Formula & Symmetry & Case & Functional & Remark & Ionization potential [eV] & measured \\
\hline
zinc-blende CdTe & F-43m & (110) surface, 11.5 Å film & PBEsol & - & 5.2 & ionisation energy 5.78 eV ((110) face) \\
(100) Mg$_{5}$Se$_{2}$Te$_{3}$ surface & C2/m, No. 12 & 18.3 Å thin film & PBE0@PBE & - & 6.0 & - \\
(010) In$_{4}$GaAs$_{5}$ surface & Imm2, No. 44 & 10.8 Å thin film & r2SCAN & - & 5.1 & - \\
(11-20) TlYS$_{2}$ surface & R-3m, No. 166 & 4.0 Å thin film & PBEsol & - & 5.4 & - \\
TeSe & C2 & (100) surface, 16.7 Å film & PBE & - & 4.9 & - \\
In6TeS5 & - & sheet & HSE06@PBE & doubtful & 6.8 & - \\
(100) ZrHfO$_{4}$ surface & I-4m2, No. 119 & 8.0 Å thin film & revPBE & - & 6.5 & - \\
(100) MgZn$_{2}$Te$_{3}$ surface & Imm2, No. 44 & 8.7 Å thin film & PBEsol & - & 5.4 & - \\
MgSiO3 & C2/m & (100) surface, 12.6 Å film & PBE & - & 7.7 & - \\
Bi4S3Te3 & C2/m & sheet, 2 layers & LDA & - & 5.3 & - \\
(11-20) CdInAlO$_{4}$ surface & R3m, No. 160 & 6.6 Å thin film & PBEsol & - & 6.1 & - \\
CdHgZn2S4 & Cm & (010) surface, 5.9 Å film & r2SCAN & - & 6.2 & - \\